DFT results

Sr4Ir4AlSnSi2 in I4mm, tetragonal by r2SCAN => calculated band-gap energy 0.00 eV
MgTlAs in P4/nmm, tetragonal by HSE06 => calculated band-gap energy 0.28 eV
MnCo2Sn in Fm-3m, +3% uniaxial strain along [110] by r2SCAN => frequency of the lowest Γ-point optical mode (negative values denote imaginary frequencies) 188.9 1/cm
MgSnCl6 in R-3 by r²SCAN-L => volume per atom 23.2 Å^3/atom
RbLuRuH6 in F-43m, cubic by LDA => me* 0.78 m₀
niobium arsenide in P-6m2, hexagonal by mBEEF => basal-plane ρλ 63.50 10⁻¹⁶ Ω m², ρλ along the c-axis 35.52 10⁻¹⁶ Ω m²
MgCd3S2Se2 in R3m, rhombohedral, at 4.5 GPa by r2SCAN => volume per atom 24.6 Å^3/atom
Al4TiO8 in C2/m, monoclinic by rigid-ion Morse (force field) => bulk modulus 192 GPa
Mg2Y3Li in P4/mmm, tetragonal by MACE-MPA-0 (machine-learned potential) => volume per atom 27.0 Å^3/atom
rhombohedral molybdenum disulphide, +2% uniaxial strain along [1-100] by LDA => volume per atom 17.0 Å^3/atom [expt.: unstrained MoS2 (R3m): volume 17.61 Å³/atom (diffraction)]
triclinic CaGe2O5, +2% biaxial strain in the (100) plane by HSE06 (remark: doubtful: two programs disagree under PBEsol) => ΔE vs. the undeformed cell 8.392 meV per atom
PtTeSe in P2/m by HSE06+D3(BJ) => D(E) averaged from about 0.4 eV below to about 0.4 eV above EF 0.247 states/eV per atom